DFT results

cubic KBH4 (space group F-43m) | DFT-PBE (remark: without LO-TO splitting) | maximum zone-center phonon frequency (no LO-TO splitting) 2344 cm⁻¹ [measured: KBH4 (Fm-3m): highest zone-centre phonon = 2312 cm⁻¹ (powder, 295 K, Raman)]
Bi4Sb2Te5Se (space group P3m1), +3% biaxial strain in the (0001) plane | SevenNet-0+D3(BJ) (machine-learned potential) | V/N 32.8 Å3/atom